When SrSi2 (I41/amd) is measured, the formation enthalpy is -120.9 kJ/mol, or -0.4177 eV/atom (298 K, Knudsen effusion mass spectrometry and weight loss). Within rVV10, cubic strontium disilicide is found to have a formation energy of -0.34 eV per atom. Substitutional vanadium on the tungsten site in W2MoSi6 [No. 21] (1 of 8 replaced) was studied in LDA (remark: doubtful: it includes the strain energy of another functional's geometry), where its substitution energy equals -0.84 eV. The (0001) surface of Tl6TeO6 [R-3] (11.2 Å film) was studied in PBE, where its ionization potential equals 4.30 eV. The (0001) surface of ilmenite CdSnO3 [R-3] (20.0 Å film) was studied in vdW-DF-cx, where its ionization potential equals 6.33 eV.